{"formula": "titanium sulfide Ti3S", "sg": "Cmcm", "xc": "r²SCAN", "bulk modulus B [GPa]": 149}
{"formula": "As6 O25 Si5", "sg": "P-1", "xc": "r²SCAN", "ΔE_f [eV per atom]": -1.92}
{"formula": "titanium pyroarsenate", "sg": "C2/c", "xc": "DD-r²SCANH with spin-orbit coupling", "bandgap difference (lowest direct − fundamental, DD-r2SCANH) [eV]": 0.22}
{"formula": "titanium iridium carbide Ti7Ir2C6", "sg": "R-3m", "xc": "r²SCAN", "calculated density [g/cm^3]": 7.86, "crystal binding energy relative to isolated atoms [eV per atom]": 7.05, "total density of states (TDOS) at E_F [per eV per atom]": 0.242}
{"formula": "intermetallic Cs2Ag(10-12) surface", "sg": "P-3m1", "xc": "r²SCAN+rVV10", "surface formation energy [J m⁻²]": 0.16}
{"formula": "intermetallic Sc2Pt3Bi", "sg": "P4/mmm", "xc": "r²SCAN", "average volume per atom [Å^3/atom]": 19.1}
{"formula": "Ge1 Li2 O4 Pd1(101) surface", "sg": "Pnnm", "xc": "r²SCAN", "surface formation energy [J m⁻²]": 0.81}
{"formula": "C3 Li1 Te2 Y1", "sg": "P21/m", "xc": "r²SCAN+rVV10", "modulus of rigidity (G) [GPa]": 28, "elastic modulus (E) [GPa]": 73}
{"formula": "LiPrO2", "sg": "P21/c", "xc": "r²SCAN+rVV10", "ΔE_f [eV per atom]": -3.04}
{"formula": "InVO2F4", "sg": "P2/c", "xc": "HSE", "computed E_g^dir [eV]": 3.27, "computed E_g^SOC [eV]": 3.27}
{"formula": "hafnium tin oxide HfSnO4", "sg": "Cmmm", "case": "(110) facet", "xc": "r²SCAN", "surface formation energy [J m⁻²]": 1.45}
{"formula": "lithium aluminum vanadium sulfide Li3AlVS4", "sg": "P21/m", "xc": "r²SCAN+rVV10", "calculated density [g/cm^3]": 2.41, "energy relative to competing phases [meV per atom]": 134, "crystal binding energy relative to isolated atoms [eV per atom]": 4.19}
{"formula": "beta-tin selenide", "xc": "HSE", "computed E_g^dir [eV]": 0.66, "measured": "SnSe (orthorhombic, Pnma): smallest direct gap = 1.2 eV (300 K)"}
{"formula": "lanthanum europium nitride LaEuN3", "sg": "Cmcm", "xc": "r²SCAN", "bulk modulus B [GPa]": 107}
{"formula": "intermetallic CaScMg7Sn", "sg": "Amm2", "xc": "r²SCAN", "ΔE_f [eV per atom]": -0.18}
{"formula": "enargite-type Cu3SbS4", "xc": "HSE", "computed E_g^dir [eV]": 0.48, "computed E_g^SOC [eV]": 0.48, "measured": "Cu3SbS4 (I-42m): optical gap = 0.9 eV (roughly, at room temperature, by diffuse reflectance, on a polycrystal); Cu3SbS4 (famatinite, I-42m): band gap = 0.74 eV (298 K)"}
{"formula": "Ba1 Be1 Bi1 La1 S5(100) surface", "sg": "P212121", "xc": "r²SCAN+rVV10", "surface formation energy [J m⁻²]": 0.64}
{"formula": "Ce1 La2 N5 P1", "sg": "P4/ncc", "xc": "r²SCAN", "computed E_gap [eV]": 0.94}
{"formula": "tin molybdenum oxide SnMoO2", "sg": "C2/m", "case": "(001) facet", "xc": "RPBE", "remark": "on the Sn side of (001), nearest to Sn", "DFT-RPBE energy of side-by-side CO2 dissociation products [eV]": 1.36}
{"formula": "Ga1 O14 P2 Sb3", "sg": "R-3m", "xc": "a fit to the RPA's screening (on r²SCAN's bands)", "screening parameter μ [Å⁻¹]": 1.39}
{"formula": "Al2 Ca1 Mg1 N6 Si2", "sg": "Pc", "xc": "TASK", "computed E_gap [eV]": 5.23}
{"formula": "erbium rhodium silicide Er2RhSi3", "sg": "Fddd", "case": "(011) facet", "xc": "r²SCAN", "surface formation energy [J m⁻²]": 1.30}
{"formula": "β-copper(I) iodide(0001) surface", "sg": "P-3m1", "xc": "r²SCAN+D4", "valence band maximum below the vacuum level [eV]": 4.92, "measured": "CuI (F-43m): ionisation energy = 6 eV (photoemission threshold)"}
{"formula": "cerium cobalt silicide CeCoSi2", "sg": "Cmcm", "xc": "r²SCAN", "remark": "the magnetic order is undecided", "highest magnetic moment on any atom [μB]": 0.35, "spontaneous magnetization [T]": 0.00, "magnitude of the spin polarisation P at the Fermi energy [%]": 0.00, "energy advantage of parallel spin alignment over the best alternative arrangement [meV per magnetic atom]": -2}
{"formula": "Li2BiSbO6", "sg": "P2221", "xc": "r²SCAN", "bulk modulus B [GPa]": 100}
{"formula": "magnesium oxide Mg26O25", "sg": "Pmmm", "xc": "r²SCAN", "calculated density [g/cm^3]": 3.03, "energy relative to competing phases [meV per atom]": 122, "crystal binding energy relative to isolated atoms [eV per atom]": 5.06, "total density of states (TDOS) at E_F [per eV per atom]": 0.05}
{"formula": "cesium yttrium sulfide CsYS2", "sg": "R-3m", "xc": "r²SCAN+rVV10", "modulus of rigidity (G) [GPa]": 29, "elastic modulus (E) [GPa]": 72}
{"formula": "Cu1 O3 Sc1 Se1 Sr2", "sg": "P4/nmm", "xc": "r²SCAN", "ΔE_f [eV per atom]": -2.69}
{"formula": "CsY3Ru8Ge4Si2As2", "sg": "P4mm", "xc": "r²SCAN", "average volume per atom [Å^3/atom]": 19.2}
{"formula": "Ba2AgIn7", "sg": "P-4m2", "xc": "r²SCAN+rVV10", "calculated density [g/cm^3]": 6.88, "energy relative to competing phases [meV per atom]": 14, "crystal binding energy relative to isolated atoms [eV per atom]": 3.09, "total density of states (TDOS) at E_F [per eV per atom]": 0.31}
{"formula": "Cu2 La2 O35 Pd2 Sr13 Ti6", "sg": "Cm", "xc": "r²SCAN", "bulk modulus B [GPa]": 149}
{"formula": "Al1 Ge1 Si2 W2(213) surface", "sg": "Aem2", "xc": "r²SCAN", "surface formation energy [J m⁻²]": 2.28}